DFT results

rhombohedral Ge₉Sn in R3m; PET-MAD-S 1.6 (machine-learned potential); volume: 24.2 Å3/atom
trigonal In₃GaSe₂S₂ in P3m1, (0001) biaxial strain, ε = -1.5%; PBE+D3(BJ); volume: 26.1 Å3/atom
orthorhombic platinum silicide in Pnma; DFT (r2SCAN); volume: 15.1 Å3/atom; vs measured: volume = 14.95 Å³/atom (diffraction)
orthorhombic HfV₃Si₄ in Pmm2; DFT (PBE); volume: 14.4 Å3/atom
cubic CaTiO3 in Pm-3m, +2% biaxial strain in the (001) plane; DFT (PBE); volume: 12.0 Å3/atom; vs measured: unstrained CaTiO3 (Pnma): volume = 11.18 Å³/atom (diffraction)
hexagonal Hf₂V₃Si in P6₃/mmc; DFT (PBE); volume: 16.1 Å3/atom
anatase hafnia; revPBE; volume: 14.6 Å3/atom; vs measured: HfO2 (P21/c): volume = 11.53 Å³/atom (diffraction)
β-gallium nitride; DFT (PBE); volume: 11.8 Å3/atom; vs measured: GaN (P63mc): volume = 11.52 Å³/atom (diffraction)
trigonal CdZnO₂ in P3m1; MACE-MPA-0 (machine-learned potential); volume: 14.6 Å3/atom
rhombohedral Zn₂ScAl₃O₈ in R3̄m; MACE-MPA-0 (machine-learned potential); volume: 10.4 Å3/atom
titanium dioxide(B), (001) biaxial strain, ε = +1.5%; GFN1-xTB (tight binding); volume: 10.8 Å3/atom; vs measured: unstrained TiO2 (P42/mnm): volume = 10.41 Å³/atom (diffraction)
wurtzite cadmium sulphide in P6₃mc; PBE+D3(BJ); volume: 25.0 Å3/atom; vs measured: volume = 25.12 Å³/atom (diffraction)